Simulation summary

Within r²SCAN+D3(BJ)-ATM, orthorhombic InVO$_{4}$ is found to have a volume of 13 Å³/atom. Experimentally, it has a volume of 13.53 Å³/atom (diffraction).

Sc$_{2}$FeRuIn$_{2}$ (Amm2) (uniaxial [100] strain of +2.4%) was studied in r²SCAN+rVV10, where its volume equals 18 Å³/atom.

Within PBEsol+D3(BJ), NOClF$_{4}$ (I4cm) is found to have a volume of 13 Å³/atom.

Nb$_{4}$TaC$_{2}$N$_{3}$ (P$\bar{6}$m2) was studied in HSEsol, where its volume equals 11 Å³/atom.

Ba$_{2}$CrNbO$_{6}$ (Fm$\bar{3}$m) was studied in HSE06 (remark: not the ground state), where its volume equals 13 Å³/atom.

Within vdW-DF2, TlGaSSe (R3m) is found to have a volume of 31 Å³/atom.

Na$_{6}$Al$_{2}$As$_{3}$P (Cm) was studied in PET-OMAD-S+D3(BJ) (machine-learned potential) (remark: doubtful: it relaxed to a cell whose proportions differ from the given one's by over 8%), where its volume equals 21 Å³/atom.

Within r2SCAN, InAlGe2 (P4/mmm) is found to have a volume of 21 Å³/atom.

Within r²SCAN+D3(BJ)-ATM, Bi2SO6 (Ccce) is found to have a volume of 13 Å³/atom.

InTi$_{5}$ (P$\bar{6}$m2) (P = 10 GPa) was studied in LAK, where its volume equals 18 Å³/atom.

Within rVV10, rhombohedral Bi$_{2}$Te$_{3}$ (R$\bar{3}$m) is found to have a volume of 36 Å³/atom. When it is measured, the volume is 33.87 Å³/atom (diffraction).

Within PBEsol, Ti$_{2}$O$_{3}$ (C2/m) is found to have a volume of 10 Å³/atom. When Ti2O3 (R-3c) is measured, the volume is 10.44 Å³/atom (diffraction).